Simulation summary

Task: estimate the SevenNet-l3i5 (machine-learned potential) result for tetragonal Ca2ZrSnO6 (space group P4/mmm, tetragonal) (remark: without LO-TO splitting).
Answer: top zone-centre optical mode 819 1/cm

Q: What does RPBE give for tetragonal SrNi2As2 (space group I4/mmm, tetragonal) (+2% biaxial strain in the (001) plane)?
A: The softest optical mode frequency at q = 0 (negative if unstable) is -74.64 1/cm.

Q: What does DFT-PBEsol give for orthorhombic SnGe (space group Imm2, orthorhombic) (-1.2% biaxial strain in the (100) plane)?
A: The longest Ge bond length in the first coordination shell is 2.642 angstrom and the strain perpendicular to the (100) plane is 0.985 %.

Q: What does DFT-PBEsol give for monoclinic PdPt3Ni4Si8 (space group Pm, monoclinic)?
A: The N(E) within ~0.4 eV of EF is 0.283 states/eV per atom.

Task: estimate the DFT-PBE result for orthorhombic Mg4Zn3O7 (space group Imm2, orthorhombic).
Answer: electron effective mass 0.27 m_0

Q: What does LDA (VWN) give for ZrTa2C3 (space group P-3m1) (+3.6% biaxial strain in the (0001) plane)?
A: The N(E) within ~0.4 eV of EF is 0.292 states/eV per atom.

Q: What does DFT-PBE give for Be2GaN2Cl (space group P-6m2) (on the lattice of Be2LuN2Cl)?
A: The calculated band gap is 0.78 eV.

Q: What does revTPSS give for rhombohedral InGa3AlSb5 (space group R3m, rhombohedral) (-2% biaxial strain in the (0001) plane)?
A: The atomic volume is 29.3 A^3/atom.

Q: What does PET-OMat-S (machine-learned potential) give for tetragonal CdZnTe2 (space group P-4m2, tetragonal)?
A: The atomic volume is 32.8 A^3/atom.

When Co (Fm-3m) is measured, the C12 is 160 GPa (298 K), the C44 is 92 GPa (298 K) and the Poisson's ratio is 0.337 (β (fcc), 298 K). When Co (P63/mmc) is measured, the longitudinal speed of sound is 5.732 km/s and the transverse speed of sound is 3.1 km/s (293 K). When Co (cubic close-packed (fcc), nanocrystalline, Fm-3m) is measured, the ordered moment is 1.8 μB (film, 21.6 nm, for Co, 300 K, SQUID magnetometry).
Q: What does DFT (r2SCAN) give for face-centered cubic cobalt metal?
A: The C12 is 173.2 GPa, the C44 is 164.1 GPa, the largest local magnetic moment (spin contribution) is 1.941 μ_B, the Poisson's ratio (Hill) is 0.284, the polycrystalline longitudinal sound velocity is 6.228 km/s and the polycrystalline transverse sound velocity is 3.420 km/s.

Q: What does DFT-PBE give for orthorhombic HfZrN (space group Cmmm, orthorhombic) (-1.6% biaxial strain in the (100) plane)?
A: The atomic volume is 15.6 A^3/atom.

Task: estimate the DFT-PBEsol result for monoclinic Sc5InN6 (space group C2/m, monoclinic) (+2% biaxial strain in the (001) plane) (remark: doubtful: the k-points may have missed a band edge, or a crossing of bands).
Answer: electron effective mass 0.39 m_0

Q: What does DFT-PBE give for hexagonal NbAl (space group P-6m2, hexagonal) (remark: without LO-TO splitting)?
A: The top zone-centre optical mode is 333 1/cm.

Task: estimate the DFT-PBEsol result for rhombohedral Sn2SeTe (space group R-3m, rhombohedral) (at 6 GPa).
Answer: atomic volume 26.0 A^3/atom

Task: estimate the DFT-PBEsol result for layered LiCoO2 (space group R-3m) (-1.5% biaxial strain in the (11-20) plane, other dimensions held).
Answer: E_strained − E_unstrained 4.808 meV/atom and average in-plane stress (σxx + σyy)/2 (tensile > 0) -6.039 GPa

Experimentally, SiC (P63mc) has a formation enthalpy of -65.2 kJ/mol (6H, 298 K).
Task: estimate the DFT (r2SCAN) result for 6H-carborundum (space group P6_3mc, hexagonal) (remark: doubtful: it includes the strain energy of another functional's geometry).
Answer: formation energy per atom -0.36 eV/atom

Q: What does DFT-PBE give for InGa4AsSb4 (space group R3m)?
A: The N(E) within ~0.2 eV of EF is 0.050 states/eV per atom.

In the lab, TiNi (Pm-3m) shows a Young's modulus of 83 GPa (austenite, approximate), a C11 of 180 GPa (B2), a C12 of 150 GPa (B2) and a C44 of 40 GPa (B2). In the lab, TiNi (phase not stated) shows a shear modulus of 27 GPa (parent (austenite) phase).
Task: estimate the EAM (force field) result for B2 titanium nickelide (space group Pm-3m, cubic).
Answer: modulus of rigidity (Hill average) 42.92 GPa, modulus of elasticity (Hill average) 116.0 GPa, C11 145.8 GPa, C12 121.5 GPa and C44 92.58 GPa

Q: What does PET-OMat-S (machine-learned potential) give for tetragonal Pb3Si7 (space group I-4m2, tetragonal)?
A: The atomic volume is 25.8 A^3/atom.

Q: What does AM05 give for a sheet of VSnS2Se2 (-0.75% uniaxial strain in its plane, at right angles to a shortest lattice vector)?
A: The N(E) within ~0.2 eV of EF is 0.504 states/eV per atom, the spin polarization near EF is 55.24 % and the largest local magnetic moment (spin contribution) is 0.927 μ_B.

Measurements on CuGaS2 (I-42d) find a volume of 18.72 Å³/atom (diffraction).
Task: estimate the DFT (r2SCAN) result for tetragonal CuGaS2 (copper thiogallate) (space group P4/mmm, tetragonal).
Answer: atomic volume 15.7 A^3/atom

Q: What does hybrid DFT (HSE06) give for a sheet of GeSb2S4 (remark: doubtful)?
A: The E_vac − E_CBM is 4.83 eV.

Task: estimate the PBE0@PBE result for CsReS4 (space group I41/amd).
Answer: calculated lowest direct band-gap energy E_dir 2.695 eV

Q: What does DFT-PBE give for trigonal YScO3 (yttrium orthoscandate) (space group P3m1, trigonal)?
A: The formation energy per atom is -3.47 eV/atom.